Calculated properties

SevenNet-l3i5 (machine-learned potential) predicts that tetragonal AgAl4Ni3 (P4/mmm, no. 123) has a bulk modulus of 144 GPa.
r²SCAN+rVV10 gives orthorhombic GaIr3Si4Y2 (C222, no. 21) a density of states within about 0.4 eV of the Fermi level of 0.442 states/eV per atom.
WC gives a (100) film of CrP2 (about 7 Å thick, with W for the outermost Cr) (remark: doubtful: the pseudopotential, basis or grid may have caused an error) a work function of 4.86 eV.
r²SCAN gives the (110) surface of Y3ScIr4 (P4/mmm) (6.9 Å film) (remark: doubtful) a density of states within about 0.2 eV of the Fermi level of 0.587 states/eV per atom.
r²SCAN+SOC gives the (100) tetragonal Ca2Pd2Sr surface (P4/mbm, no. 127) (3.9 Å thick film) a work function of 2.45 eV.
r²SCAN predicts that B1 NpSe has a net magnetic moment of 2.06 μB per atom.
rVV10 predicts that a vanadium dopant on a Ge site in orthorhombic GeS (1 of 16 replaced) has a net spin moment of the cell of 3 μB and a largest spin moment on one atom of 2.319 μB.
r²SCAN gives the (100) surface of CrCuAl (P4/nmm) (8.8 Å film) a mean distance to the nearest neighbour of 2.396 Å, a distance between the film's outermost nuclei of 7.446 Å and a shortest distance between two atoms of 2.169 Å.
GGA-PBEsol gives a Nb dopant on a Hf site (Nb_Hf) in tetragonal Al5HfIr (P4/mmm, no. 123) (1 of 4 replaced) a substitution energy of 0.68 eV.
HSE gives tetragonal ClKMoO5P (P4/nmm, no. 129) a lattice constant a of 6.450 Å, a lattice constant c of 7.437 Å, a density of 3.021 g/cm³, a mean distance to the nearest neighbour of 1.845 Å and a shortest distance between two atoms of 1.533 Å. In the lab, it shows a = 6.436, c = 7.271 Å (tetragonal, 293 K, single crystal XRD).
GGA-PBEsol predicts that Sc6O4N (C2) has a volume of 11.9 Å³ per atom.
WC gives the (100) surface of V4Pd (Fmmm) (10.7 Å film) a density of states within about 0.2 eV of the Fermi level of 1.268 states/eV per atom.
HSE predicts that the (001) orthorhombic Ag2IrZn8 surface (Immm, no. 71) (11.4 Å thick film) has a calculated band gap of 0.00 eV.
HSE gives the (010) orthorhombic AlInSi2Sr3 surface (Imm2, no. 44) (4.8 Å thick film) a calculated band gap of 0.00 eV.
r²SCAN+SOC predicts that NbRh2Al3 (P4/mmm) has a density of states within about 0.2 eV of the Fermi level of 0.362 states/eV per atom.
HISS+SOC gives monoclinic Mo2STe3 (C2/m, no. 12) a calculated smallest direct gap of 1.280 eV.